Simulation summary

ScPdSb [F$\bar{4}$3m], on the lattice of ScNiSb; GW (G0W0@PBEsol); calculated E$_{g}$ 0.53 eV [measured: unstrained ScPdSb (F-43m): band gap = 0.23 eV]
orthorhombic FeSe$_{2}$; PBE; calculated E$_{g}$ 0.42 eV [measured: band gap = 0.9 eV]
BN [Fmm2], +1% biaxial strain in the (010) plane; GW (G0W0@PBEsol); calculated E$_{g}$ 4.94 eV [measured: unstrained BN (hexagonal, P63/mmc): band gap = 5.8 eV (direct)]
zinc-blende SiGe [F-43m], -1% biaxial strain in the (001) plane; LDA; calculated E$_{g}$ 0.38 eV [measured: Si0.5Ge0.5 (alloy, amorphous): optical gap = 1.43 eV (film, hydrogenated a-Si,Ge:H, about 50 at.% Ge, magnetron sputtered, Tauc plot)]
sphalerite ZnSe; PBE+D3; calculated E$_{g}$ 1.30 eV [measured: band gap = 2.58 eV (sphalerite, at Γ)]
CaSb2O6 [P-31m], on the lattice of PbSb2O6; PBE; calculated E$_{g}$ 2.40 eV [measured: unstrained CaSb2O6 (layered structure, P-31m): band gap = 3.6 eV]
MoP [P-6m2], at 8 GPa; WC; calculated E$_{g}$ 0.00 eV [measured: MoP (P-6m2) at ambient pressure: band gap = 0 eV (a metal, no gap)]
rocksalt BaS [Fm$\bar{3}$m]; SCAN; calculated E$_{g}$ 2.44 eV [measured: band gap = 3.78 eV (rock salt, indirect)]
InAu$_{2}$Sb [P$\bar{6}$m2]; optB88-vdW; calculated E$_{g}$ 0.00 eV
rocksalt BaSe, -0.75% biaxial strain in the (001) plane; PBE0@PBE; calculated E$_{g}$ 3.39 eV [measured: unstrained BaSe (Fm-3m): band gap = 3.7 eV]
CuAu-I-type Ga$_{2}$AsSb; PBE0; calculated E$_{g}$ 1.33 eV [measured: GaAs0.5Sb0.5 (alloy, F-43m): band gap = 0.81 eV]
CdPbS$_{2}$ [P$\bar{4}$m2]; HSE06@PBE; calculated E$_{g}$ 1.78 eV
zincblende GaAs; GW (G0W0@PBEsol); calculated E$_{g}$ 1.31 eV [measured: band gap = 1.42 eV (cubic, direct)]
AlB$_{2}$N$_{2}$P [I$\bar{4}$m2], +2.4% biaxial strain in the (001) plane; HSE06@PBE; calculated E$_{g}$ 2.00 eV
SnSi$_{5}$ [I$\bar{4}$m2], +1.5% biaxial strain in the (001) plane; GW (G0W0@PBE); calculated E$_{g}$ 0.72 eV
cubic BAs [F$\bar{4}$3m]; GW (G0W0@PBEsol); calculated E$_{g}$ 1.75 eV [measured: band gap = 1.82 eV (cubic (zinc blende), single crystal, 300 K, UV-visible absorption)]